First-principles data

compound; space group; measured; theory; mean atomic volume [Å³/atom]
TiGe2O6; Pnnm; -; DFT (r2SCAN); 9.7
K2AgF4; P21/c; K2AgF4 (Cmce): volume = 17.95 Å³/atom (200 K, diffraction); r2SCAN+rVV10; 17.3
Ca2FeGaO5; Ima2; Ca2FeGaO5 (Pnma): volume = 12.31 Å³/atom (diffraction); r2SCAN+rVV10; 12.2
Ni₅Be₄P; C2/m, #12; -; DFT (r2SCAN); 9.1
Na₂Ba₂Pt₁₂Ga₃; C2/m, #12; -; DFT (r2SCAN); 18.0
Ba₂FeO₃; Immm, #71; -; hybrid DFT (HSE06); 17.4
tetragonal bismuthyl chloride; -; volume = 18.59 Å³/atom (diffraction); DFT (r2SCAN); 19.2
K₂CoO₃; Cm, #8; -; r2SCAN+rVV10; 17.5